DFT results

crystal; symmetry; system; method; remark; result; observed
cubic MgNiCr4O8 (magnesium nickel chromium oxide); #216; ε_biax = +1.2% in the (111) plane; PET-OMat-S (machine-learned potential); -; volume per atom 11 Å3/atom; -
cubic arsenic; #221; -; DFT-PBEsol; doubtful; "Poisson's ratio ν_H in the Hill approximation 0.313; longitudinal sound velocity v_l (polycrystalline) 4.698 km s⁻¹; polycrystalline transverse sound velocity 2.451 km s⁻¹; Debye temperature from elastic wave velocities 300.3 K"; As (phase not stated): Debye temperature 282 K (low temperature limit)
WSe2; -; sheet; DFT-r2SCAN; -; softest optical mode frequency at q = 0 (negative if unstable) 173.2 cm-1; -
hexagonal tungstic oxide; #191; -; LAK; -; volume per atom 15 Å3/atom; volume 14.99 Å³/atom (diffraction)
trigonal BeZnSe2 (beryllium zinc selenide); #156; [0001]–[11-20] shear strain: +4.5%; DFT-r2SCAN; -; "E(ε) − E(0) 4.195 meV per atom; τ 1.490 GPa"; -
rhombohedral Bi2RuFeO6 (bismuth ruthenium iron oxide); #146; -; MACE-MPA-0 (machine-learned potential); doubtful: the cell's symmetry or starting geometry may have kept it from a lower structure; bulk modulus B 102 GPa; -
anti-K2NiF4-type Sr4Sb2O; -; -; MACE-MPA-0+D3(BJ) (machine-learned potential); -; "G_H 28.93 GPa; modulus of elasticity (Hill average) 71.30 GPa; c11 91.22 GPa; c12 21.69 GPa; c13 22.53 GPa; c33 83.90 GPa"; -
HfZr2NbO8; Amm2; -; DFT-r2SCAN; doubtful: a missing or small moment may come from starting with too little spin, or none; electronic density of states near the Fermi level (within about 0.4 eV) 0.297 states/eV per atom; -
orthorhombic Cu2SeI2; #47; -; DFT (LDA); -; volume per atom 29 Å3/atom; -
gallium(II) selenide; -; sheet, uniaxial Δa/a_0 = -0.5%, with a the shortest lattice vector; PW91; -; "E(ε) − E(0) 0.222 meV per atom; 2D uniaxial stress σ (positive in tension) -0.338 N/m"; -
rhombohedral CdMgSiGeO6; #146; ε_biax = +2.25% in the (0001) plane; DFT-PBE; doubtful; hole eff. mass (directional harmonic avg.) 2.389 m₀; -
Hf3ZrO8; P-4m2; -2% biaxial strain in the (100) plane; DFT-r2SCAN; -; calculated lowest direct bandgap 4.868 eV; -
CsCl-type RuTa; -; -; DFT-PBEsol; -; heat of formation -0.3 eV atom⁻¹; -
tetragonal iron hemiboride; -; -; PET-OMat-S (machine-learned potential); -; volume per atom 9 Å3/atom; volume 9.24 Å³/atom (diffraction)
orthorhombic MgHg2STe2; #44; +2% strain along [100], no Poisson relaxation; MACE-MPA-0 (machine-learned potential); -; "E(ε) − E(0) 2.719 meV per atom; σ (uniaxial, tension positive) 1.324 GPa"; -
monoclinic Mg3CdZn4O8 (magnesium cadmium zinc oxide); #6; ε_biax = +1.5% in the (001) plane; DFT-PBE; -; "unit-cell parameter a 5.860 Å; b lattice parameter 3.384 Å; unit cell dimension c 10.50 Å; ρ 4.586 g cm⁻³; mean nearest-neighbour distance 2.012 Å; minimum first-shell distance around Mg 1.945 Å"; -